crystal  symmetry  method  cell volume per atom [Å3/atom]  experiment
InBiS2  P2_1/m, No. 11  r2SCAN  26.0  -
YRhZn4  F-43m, No. 216  SOGGA  15.0  -
tetragonal SiS2  I-42d  MACE-MPA-0 (machine-learned potential)  23.2  volume 21.34 Å³/atom (diffraction)
BaSrGeS4  P21/m  PET-OMat-S (machine-learned potential)  27.5  -
Sr3GeO  Imma, No. 74  B1WC  25.0  Sr3GeO (Pnma): volume 25.73 Å³/atom (diffraction)
ordered ScIn0.8Ga0.2  P4/mmm, No. 123  r2SCAN  21.5  -
V6Zn2N  P4/mmm, No. 123  r2SCAN  12.4  -
CuSn2As3  Cc, No. 9  r2SCAN  25.6  -
PtPdNi2Ge4  Pm, No. 6  r2SCAN  14.8  -
NiSe6F2  C2/m, No. 12  LDA  19.4  -
Li4Nb4S7O  Cm, No. 8  MACE-MPA-0+D3(BJ) (machine-learned potential)  14.6  -
RuO2  P42/mnm  r2SCAN+rVV10  10.3  volume 10.45 Å³/atom (diffraction)
Co6Fe3Al2In  Immm, No. 71  r2SCAN+rVV10  11.8  -
ZrSSe  Cm, No. 8  r2SCAN+D3(BJ)  24.2  -
Rb2PdH2  I4/mmm, No. 139  PBEsol  22.8  -
Ta2Mo  P4/nmm, No. 129  r2SCAN  17.2  -
V2Mn3CoSi2  R3m, No. 160  PBEsol  10.9  -
TaNbCN  P3m1  PBEsol  11.0  -
CuMnGaSe3  P1, No. 1  PBEsol  22.3  -
Pb2TiRuO6  Pm, No. 6  SevenNet-0+D3(BJ) (machine-learned potential)  13.7  -
Nb8Mo6IrRu  Fmmm, No. 69  PET-OMAD-S (machine-learned potential)  16.1  -
NiCoAl5  P4/mmm, No. 123  r2SCAN  14.0  -
Co7CuAg2  Amm2, No. 38  PET-OMat-S (machine-learned potential)  12.6  -
Cu2AlTeSe2  Cmc2_1, No. 36  PET-MAD-S 1.6 (machine-learned potential)  23.0  -